## CaMg2Cd2 (space group I4/mmm)
PBEsol results
remark: without LO-TO splitting
highest phonon wavenumber at q = 0 (without LO–TO splitting): 250 cm-1

## cubic Pb1 Pt2 Sc1 (space group No. 225), at the lattice parameters of ScCo2Pb
SevenNet-l3i5 (machine-learned potential) results
remark: without LO-TO splitting
highest phonon wavenumber at q = 0 (without LO–TO splitting): 202 cm-1

## orthorhombic Ge2 Hf1 Nb1 (space group No. 44)
HSE06 results
remark: without LO-TO splitting
highest phonon wavenumber at q = 0 (without LO–TO splitting): 276 cm-1

## tetragonal Cu2 Hg1 Pb1 S4 (space group No. 121)
SevenNet-0 (machine-learned potential) results
remark: without LO-TO splitting
highest phonon wavenumber at q = 0 (without LO–TO splitting): 259 cm-1

## orthorhombic Na1 Se1 Te1 Y1 (space group No. 24), +0.8% (001) biaxial strain
PBEsol results
remark: without LO-TO splitting
highest phonon wavenumber at q = 0 (without LO–TO splitting): 227 cm-1

## YLuVAsO8 (space group I-4m2)
PBEsol results
remark: without LO-TO splitting
highest phonon wavenumber at q = 0 (without LO–TO splitting): 906 cm-1

## CdSeO4 (space group Pmn21)
PBEsol results
remark: without LO-TO splitting
highest phonon wavenumber at q = 0 (without LO–TO splitting): 864 cm-1

## Zr2TiCu (space group P4/mmm)
PBEsol results
remark: without LO-TO splitting
highest phonon wavenumber at q = 0 (without LO–TO splitting): 239 cm-1

## tetragonal Cu2 Ti3 (space group No. 139)
HSE06 results
remark: without LO-TO splitting
highest phonon wavenumber at q = 0 (without LO–TO splitting): 286 cm-1

## Sc4Al3 (space group P6/mmm)
PET-OMat-S (machine-learned potential) results
remark: without LO-TO splitting
highest phonon wavenumber at q = 0 (without LO–TO splitting): 373 cm-1

## CsHgZn3As3 (space group Pmm2)
r²SCAN results
remark: without LO-TO splitting
highest phonon wavenumber at q = 0 (without LO–TO splitting): 208 cm-1

## orthorhombic Au1 Lu1 O1 Se1 (space group No. 67)
PBEsol results
remark: without LO-TO splitting
highest phonon wavenumber at q = 0 (without LO–TO splitting): 513 cm-1

## monoclinic Bi2 Te5 (space group No. 12)
rVV10 results
remark: without LO-TO splitting
highest phonon wavenumber at q = 0 (without LO–TO splitting): 134 cm-1

## orthorhombic Ca1 Cu4 La1 (space group No. 44), at the lattice parameters of CaLaAu4
r²SCAN results
remark: without LO-TO splitting
highest phonon wavenumber at q = 0 (without LO–TO splitting): 160 cm-1

## chalcopyrite AGSe, uniaxial strain ∥ [110]: +0.8%
PET-OMAD-S+D3(BJ) (machine-learned potential) results
remark: without LO-TO splitting
highest phonon wavenumber at q = 0 (without LO–TO splitting): 247 cm-1
expt.: unstrained AgGaSe2 (I-42d): highest zone-centre phonon 252 cm⁻¹ (by infrared spectroscopy)

## PbSi3 (space group Fmm2)
r²SCAN results
remark: without LO-TO splitting
highest phonon wavenumber at q = 0 (without LO–TO splitting): 469 cm-1